r²SCAN with independent particles and HSE06's gap, where absorption reaches 1 per μm run on Pb2NbO2(SeO3)2Cl [P21], on the r2SCAN structure (remark: by direct transitions alone, 0.66 eV above the indirect gap) finished: computed optical gap E_opt = 4.25 eV; vs expt.: Pb2NbO2(SeO3)2Cl (monoclinic): band gap = 3.67 eV
PBE+U run on orthorhombic silver chromate finished: unit cell dimension a = 10.295 angstrom, lattice constant b = 7.009 angstrom, c-axis length = 5.649 angstrom; vs expt.: a = 10.065, b = 7.013, c = 5.538 Å (powder X-ray diffraction, on the paper's own axes)
HSEsol run on monoclinic copper germanium sulfide [Cc, #9] finished: unit cell dimension a = 6.385 angstrom, lattice constant b = 11.179 angstrom, c-axis length = 6.378 angstrom, crystallographic angle β = 108.71 °; vs expt.: a = 6.439, b = 11.307, c = 6.42 Å (polycrystal, powder XRD, on the paper's own axes)
vdW-DF3-opt2 run on arcanite (potassium sulfate) finished: G (polycrystalline average) = 19.6 GPa, aggregate Young's modulus = 49.8 GPa, isotropic Poisson's ratio = 0.268, stiffness matrix element C11 = 68.7 GPa, stiffness matrix element C12 = 23.7 GPa, stiffness matrix element C13 = 22.4 GPa; vs expt.: shear modulus = 17.4 GPa, Young's modulus = 44.1 GPa, Poisson's ratio = 0.27
r²SCAN+D4 run on cesium tetrachlorocuprate (Cs2CuCl4) [Pnma, #62] finished: unit cell dimension a = 9.764 angstrom, lattice constant b = 7.571 angstrom, c-axis length = 12.291 angstrom; vs expt.: a = 9.753, b = 7.609, c = 12.394 Å (powder XRD, on the paper's own axes)
QSGW run on niobium pentabromide (NbBr5) [P-1, #2], on the r2SCAN+rVV10 structure finished: computed min. direct gap = 3.65 eV
r²SCAN run on L21 Ru2MnGa finished: V/N = 13.2 A^3/atom
optB88-vdW run on potassium copper thorium sulfide (K3Cu3Th2S7) [Cmcm, #63] finished: unit cell dimension a = 4.061 angstrom, lattice constant b = 14.009 angstrom, c-axis length = 24.722 angstrom
RPBE run on CdCl2-type cobalt chloride [R-3m, #166] (remark: it relaxed far from the starting structure) finished: total magnetic moment per atom = 1.00 μB/atom
SCAN run on lanthanum vanadate (LaVO4) [P21/c, #14] finished: E_f = -3.32 eV/atom
HSEsol run on cesium silver bismuth chloride double perovskite [Fm-3m, #225] finished: unit cell dimension a = 10.702 angstrom; vs expt.: a = 10.751 Å (single crystal, 293 K, single-crystal X-ray diffraction)
vdW-DF2 run on cadmoselite (cadmium selenide) finished: V/N = 32.2 A^3/atom; vs expt.: volume = 28.05 Å³/atom (diffraction)
evGW0 run on Zn2MoO4(SeO3) [P21, #4], on the r2SCAN structure finished: computed min. direct gap = 6.68 eV
PBEsol run on tetragonal zinc fluoride finished: V/N = 11.6 A^3/atom; vs expt.: volume = 11.55 Å³/atom (diffraction)
B3LYP run on cobalt phosphorus trisulfide (CoPS3) [C2/m, #12] (remark: it relaxed far from the starting structure; in its own antiferromagnetic order) finished: total magnetic moment per atom = 0.00 μB/atom
r²SCAN+D3 run on europium hexaboride (EuB6) [Pm-3m, #221] finished: E_f = -0.56 eV/atom
HSE06+D3 run on potassium metavanadate (KVO3) [Pbcm, #57] finished: computed min. direct gap = 4.80 eV; vs expt.: band gap = 3.1 eV (powder, 295 K, diffuse reflectance)
rVV10 run on lithium trihydrogen selenite (Li(H2SeO3)(HSeO3)) [Pc, #7] finished: V/N = 10.9 A^3/atom; vs expt.: volume = 10.77 Å³/atom (diffraction)
PBE0 run on strontium bismuth niobate (SrBi2Nb2O9) [Cmc21, #36] finished: computed min. direct gap = 4.52 eV; vs expt.: band gap = 3.43 eV (orthorhombic)
r²SCAN0 run on paraelectric antimony sulfoiodide finished: high-frequency relative permittivity = 7.39; vs expt.: SbSI (phase not stated): electronic permittivity = 10 (along c, 295 K)
optB86b-vdW run on yttrium cobalt boride (YCo3B2) [P6/mmm, #191] finished: unit cell dimension a = 4.966 angstrom, c-axis length = 3.017 angstrom; vs expt.: a = 5.033 Å (298 K)
revPBE run on Magnéli phase tetratitanium heptoxide finished: Ti spin moment = 0.35 μ_B
RPBE run on tiemannite (mercury selenide) finished: V/N = 32.1 A^3/atom; vs expt.: volume = 28.15 Å³/atom (diffraction)
vdW-DF2 run on Pb4(BO3)2(SO4) [P21/c, #14] finished: unit cell dimension a = 7.076 angstrom, lattice constant b = 16.468 angstrom, c-axis length = 9.927 angstrom, crystallographic angle β = 110.57 °